Calculated properties

| formula | space group | case | experiment | functional | remark | result |
|---|---|---|---|---|---|---|
| Pd$_{2}$Si$_{3}$ | No. 194 | +2.4% uniaxial strain along [0001], other dimensions held | - | PBEsol+DMFT | - | calculated band gap 0.0 eV |
| AgZn$_{2}$W | No. 123 | - | - | DFT (r2SCAN) | - | energy of formation 0.1 eV per atom |
| Zn3In2O6 | R3m | - | - | SevenNet-l3i5 (machine-learned potential) | - | volume 13 Å³ per atom |
| Cd$_{2}$MgP$_{2}$ | No. 164 | - | - | MACE-MPA-0 (machine-learned potential) | - | energy of formation -0.2 eV per atom |
| potassium hexafluoroarsenate (KAsF$_{6}$) | No. 148 | -3% uniaxial strain along [0001] | - | hybrid DFT (HSE06) | - | calculated smallest direct gap 8.176 eV |
| tetranickel nitride (Ni$_{4}$N) | No. 221 | +2.4% biaxial strain in the (001) plane, other dimensions held | - | hybrid DFT (HSE06) | - | lowest optical phonon at the zone centre (negative if imaginary) 129.1 cm⁻¹ |
| SrIn2O4 | Pnma | +0.8% biaxial strain in the (001) plane | unstrained SrIn2O4 (Pnma): static permittivity = 11.2 (polycrystal, infrared reflectivity) | DFT-PBEsol | - | static permittivity 15 |
| Ga$_{2}$Zn$_{2}$MgBa | No. 164 | - | - | PET-OMat-S (machine-learned potential) | - | energy of formation -0.3 eV per atom |
| MgY2GeN4 | I-42m | - | - | MS2 | - | calculated band gap 1.3 eV |
| HP3-silicon disulfide | - | - | volume = 21.34 Å³/atom (diffraction) | SCAN+rVV10 | - | volume 22 Å³ per atom |
| Cs$_{3}$SO$_{4}$H | No. 215 | - | - | SevenNet-0 (machine-learned potential) | - | longitudinal speed of sound in a polycrystal 2.876 km/s; transverse speed of sound in a polycrystal 1.548 km/s; elastic Debye temperature 175.8 K |
| Ge$_{2}$AsPSe$_{2}$ | No. 2 | - | - | r²SCAN+D3(BJ) | - | density 4.671 g/cm³; mean distance to the nearest neighbour 2.365 Å; lattice constant a 6.066 Å; lattice constant b 7.544 Å; lattice constant c 7.691 Å; mean distance from As to its 3 nearest neighbours 2.442 Å |
| V2S | P4/nmm | - | - | r²SCAN+D3(BJ) | - | density of states within about 0.2 eV of the Fermi level 0.684 states/eV per atom |
| MgZn3F8 | Immm | - | - | TM | - | energy of formation -2.7 eV per atom |
| ordered SrPdMnSi$_{1.5}$Ge$_{0.5}$ | No. 5 | - | - | HISS | - | net moment 0.9 μB per atom |
| Mg4NiGa | I422 | - | - | hybrid DFT (HSE06) | - | bulk modulus 60 GPa |
| Sc4Ga5Si3 | Cm | - | - | r²SCAN+D3(BJ) | - | energy of formation -0.5 eV per atom |
| Ru$_{6}$Ti$_{2}$B | No. 225 | - | - | SevenNet-0 (machine-learned potential) | - | shear modulus (Hill average) 18.47 GPa; Young's modulus (Hill average) 54.00 GPa; elastic constant C11 290.5 GPa; elastic constant C12 210.6 GPa; elastic constant C44 10.37 GPa; Poisson's ratio (Hill average) 0.462 |
| gallium(II) sulfide (GaS) | No. 58 | - | GaS (P63/mmc): volume = 21.57 Å³/atom (diffraction) | DFT-PBEsol | - | volume 20 Å³ per atom |
| InAgIrZr | No. 216 | - | - | DFT-PBEsol | - | energy of formation -0.4 eV per atom |
| Ga2BAs3 | I-4m2 | +1.5% biaxial strain in the (001) plane | - | PBEsol on HSE06 bands + spin-orbit coupling | - | electron mobility at 300 K (mean over directions) 322.9 cm²/(V s); electron mobility at 300 K (in the strained plane, on average) 441.5 cm²/(V s); electron mobility at 300 K (normal to the strained plane) 85.75 cm²/(V s); hole mobility at 300 K (mean over directions) 804.6 cm²/(V s); hole mobility at 300 K (in the strained plane, on average) 878.0 cm²/(V s); hole mobility at 300 K (normal to the strained plane) 658.0 cm²/(V s) |
| ordered Cs$_{2}$CaTe$_{0.5}$S$_{1.5}$ | No. 8 | - | - | HSE12 | - | mean electron mass 0.33 electron masses |
| Bi2OS2 | C2/m | - | - | HSE06+D3(BJ) | without LO-TO splitting | top optical phonon 575 cm⁻¹ |
| MgGe4O9 | C2 | - | - | DFT (r2SCAN) | without LO-TO splitting | top optical phonon 913 cm⁻¹ |
| ordered V$_{3}$Ge$_{0.5}$Si$_{0.5}$ | No. 200 | - | - | PET-OMat-S (machine-learned potential) | - | energy of formation -0.4 eV per atom |
| ordered Ge$_{0.375}$Si$_{0.625}$ | No. 160 | +0.8% uniaxial strain along [0001] | - | GFN1-xTB (tight binding) | - | energy relative to the unstrained cell 0.583 meV/atom; uniaxial stress, positive in tension 1.021 GPa |
| SiSnO4 | P21/c | - | - | DFT-PBEsol | - | elastic Debye temperature 726.2 K |
| La7Zn | Fm-3m | - | - | SevenNet-0 (machine-learned potential) | - | shear modulus (Hill average) 3.75 GPa; Young's modulus (Hill average) 10.76 GPa; elastic constant C11 32.89 GPa; elastic constant C12 24.43 GPa; elastic constant C44 3.46 GPa; Poisson's ratio (Hill average) 0.434 |
| Ni$_{2}$HfSi$_{2}$ | No. 139 | +2% uniaxial strain along [001] | - | MS-B86bl | - | density of states within about 0.2 eV of the Fermi level 0.559 states/eV per atom; energy relative to the unstrained cell 2.596 meV/atom; uniaxial stress, positive in tension 3.094 GPa |
| Ru$_{3}$WTa | No. 63 | - | - | rev-vdW-DF2 | - | calculated band gap 0.0 eV |
| ordered Hf$_{0.5}$Ti$_{0.5}$Mo$_{3}$ | No. 65 | - | - | DFT-PBEsol | - | resistivity at 300 K 8 μΩ cm |
| MnP-type NiSi | Pnma | +1.5% biaxial strain in the (001) plane | unstrained NiSi (Pnma): resistivity = 14 μΩ cm | DFT-PBEsol | - | resistivity at 300 K 9 μΩ cm |